| Compound | Space group | Case | Method | Volume [Å³/atom] | measured |
|---|---|---|---|---|---|
| AcAlCl6 | Cc | - | r2SCAN+rVV10 | 35.2 | - |
| Co2FeO4 | Imma | - | DFT (r2SCAN) | 9.8 | - |
| LiMn2SnSe4 | I-42m | - | DFT-PBE | 26.2 | - |
| dolerophanite (Cu2O(SO4)) | - | - | r2SCAN+D4 | 11.7 | volume = 11.94 Å³/atom (diffraction) |
| InSbO2 | Imma | - | HSE06+D3 | 17.1 | - |
| Cs2Se5 | P2_12_12_1 | non-spin-polarized | r2SCAN+rVV10 | 35.8 | - |
| Zr2CoAs | P2_1/m | - | DFT (r2SCAN) | 17.6 | - |
| TiOF | Pna2_1 | - | r2SCAN+U | 11.4 | - |
| Bi2O3 | Iba2 | - | r2SCAN+rVV10 | 17.0 | Bi2O3 (P-421c): volume = 16.88 Å³/atom (diffraction) |
| CdC6I2 | R-3m | - | r2SCAN+rVV10 | 18.5 | - |
| CaMn3O6 | R-3 | - | DFT (r2SCAN) | 10.7 | CaMn3O6 (P21/c): volume = 10.85 Å³/atom (diffraction) |
| Fe3VO6 | Pna2_1 | - | DFT (r2SCAN) | 10.5 | - |
| Cu2ZnCl4 | Pmn21 | - | DFT (r2SCAN) | 21.7 | - |
| AgInP2Se6 | P-31c | - | DFT-PBE | 28.3 | volume = 24.26 Å³/atom (diffraction) |
| NbTc3 | Fm-3m | - | DFT (r2SCAN) | 15.2 | - |
| Mg2MnGe2 | Cmcm | - | DFT (r2SCAN) | 18.4 | - |